Ca6ZrSe8 (space group Fm-3m), -1.2% biaxial strain in the (111) plane by PBEsol (remark: without LO-TO splitting) -> highest zone-center phonon 265 cm-1
orthorhombic plumbic oxide (PbO$_{2}$) (space group #62) by r2SCAN (remark: without LO-TO splitting) -> highest zone-center phonon 557 cm-1 [measured: PbO2 (P42/mnm): highest zone-centre phonon 653 cm⁻¹ (Raman)]
orthorhombic CsRbLi$_{4}$BiSb (space group #25), at 8 GPa by PET-OMat-S (machine-learned potential) (remark: without LO-TO splitting) -> highest zone-center phonon 468 cm-1
tetragonal magnesium indium selenide (MgIn$_{2}$Se$_{4}$) (space group #121), -0.8% biaxial strain in the (110) plane by HISS (remark: without LO-TO splitting) -> highest zone-center phonon 291 cm-1
tetragonal BaSiN$_{2}$ (space group #122), +2.4% biaxial strain in the (110) plane, other dimensions held by r2SCAN (remark: without LO-TO splitting) -> highest zone-center phonon 952 cm-1
HfWO4 (space group Cmmm) by PET-OMat-S (machine-learned potential) (remark: doubtful: it relaxed to a cell whose proportions differ from the given one's by over 8%; without LO-TO splitting) -> highest zone-center phonon 738 cm-1
tetragonal TiWGe (space group #129) by PET-OMAD-S (machine-learned potential) (remark: without LO-TO splitting) -> highest zone-center phonon 398 cm-1
orthorhombic CsNa$_{2}$Bi (space group #59), at 1.5 GPa by HSE06 (remark: doubtful: the result may have an error that comes from the set-up or the analysis; without LO-TO splitting) -> highest zone-center phonon 135 cm-1
MgYIr4 (space group F-43m) by r2SCAN (remark: without LO-TO splitting) -> highest zone-center phonon 244 cm-1
delafossite PtCoO$_{2}$, +2.4% biaxial strain in the (0001) plane, other dimensions held by PET-MAD-S 1.6 (machine-learned potential) (remark: without LO-TO splitting) -> highest zone-center phonon 684 cm-1 [measured: unstrained PtCoO2 (delafossite, R-3m): highest zone-centre phonon 728 cm⁻¹ (A1g, highest of Raman-active modes only, Raman scattering)]
scheelite zirconium orthogermanate, +0.75% biaxial strain in the (001) plane by HSE06 (remark: without LO-TO splitting) -> highest zone-center phonon 796 cm-1 [measured: unstrained ZrGeO4 (I41/a): highest zone-centre phonon 802 cm⁻¹ (powder, Raman spectroscopy)]
cubic Rb$_{2}$LiIrO$_{6}$ (space group #225) by PBEsol (remark: without LO-TO splitting) -> highest zone-center phonon 751 cm-1
trigonal InSiS$_{3}$ (space group #162) by r2SCAN+D3(BJ) (remark: without LO-TO splitting) -> highest zone-center phonon 592 cm-1
Co2HfSi2 (space group I4/mmm), -2% biaxial strain in the (110) plane by r2SCAN (remark: without LO-TO splitting) -> highest zone-center phonon 568 cm-1
tetragonal LaCuAl$_{2}$Ga (space group #107) by r2SCAN (remark: without LO-TO splitting) -> highest zone-center phonon 290 cm-1
trigonal Ga$_{3}$AlPAs$_{3}$ (space group #156), -2% biaxial strain in the (0001) plane by HSE06 (remark: without LO-TO splitting) -> highest zone-center phonon 395 cm-1
HfNb5 (space group Cmmm), at 7.5 GPa by MACE-MPA-0 (machine-learned potential) (remark: without LO-TO splitting) -> highest zone-center phonon 217 cm-1
Cu2CdSiSSe3 (space group Cm), -1.6% uniaxial strain along [100] by PBEsol (remark: without LO-TO splitting) -> highest zone-center phonon 459 cm-1
orthorhombic silver sesquioxide (Ag$_{2}$O$_{3}$) (space group #43), +3% uniaxial strain along [001], other dimensions held by PBEsol (remark: without LO-TO splitting) -> highest zone-center phonon 566 cm-1
trigonal PbGe$_{5}$Si$_{2}$ (space group #156) by PET-OMat-S (machine-learned potential) (remark: without LO-TO splitting) -> highest zone-center phonon 440 cm-1
monoclinic Ca$_{2}$O$_{5}$I (space group #5) by PBEsol (remark: without LO-TO splitting) -> highest zone-center phonon 653 cm-1
rhombohedral CuCNTe (space group #160) by LDA (remark: without LO-TO splitting) -> highest zone-center phonon 2177 cm-1
ZrCuIn (space group F-43m), on the lattice of ZrAuIn by PBEsol (remark: without LO-TO splitting) -> highest zone-center phonon 174 cm-1
monoclinic Mg$_{4}$TaNbN$_{6}$ (space group #8), at 2.5 GPa by r2SCAN (remark: without LO-TO splitting) -> highest zone-center phonon 835 cm-1